First-principles data

We ran HSE06 on MgHg2Te3 (Imm2) (at 6 GPa) and found that its theoretical band gap is 1.4 eV.

We ran optB88-vdW on ZrTiV2N4 (Pmmm) and found that its theoretical band gap is 0.0 eV.

When Cd2Mg2S3Se (Pmm2) (at 1 GPa) is calculated with HSE06, the theoretical band gap is 2.9 eV.

When Mn5Co (P-62m) is calculated with HSE06, the theoretical band gap is 0.0 eV.

When In3Al2AsN2P2 (Cm) is calculated with AM05, the theoretical band gap is 0.0 eV.

We ran HISS on Zn2Sn2As3Sb (C2) (-2.4% biaxial strain in the (001) plane, other dimensions held) and found that its theoretical band gap is 1.0 eV.

We ran HSE06 on ordered Si0.5Ge0.5 (R-3m) (+3% biaxial strain in the (11-20) plane) and found that its theoretical band gap is 0.7 eV. As measured, Si0.5Ge0.5 (alloy, amorphous) has an optical gap of 1.43 eV (film, hydrogenated a-Si,Ge:H, about 50 at.% Ge, magnetron sputtered, Tauc plot).

We ran HSE06 on BaSrCdP2 (Cmc21) and found that its theoretical band gap is 1.6 eV.

When CsGaSbH (P3m1) is calculated with M06, the theoretical band gap is 1.8 eV.

We ran TPSSh on cotunnite-type SnCl2 (Pnma) and found that its theoretical band gap is 3.8 eV. As measured, it has a band gap of 3.9 eV (300 K, diffuse reflectance).

When Sr4CuAu (P4/mmm) is calculated with PBEsol, the theoretical band gap is 0.0 eV.

We ran LDA on Zr2Ta2SiGe (Imma) (+2% biaxial strain in the (001) plane) and found that its theoretical band gap is 0.0 eV.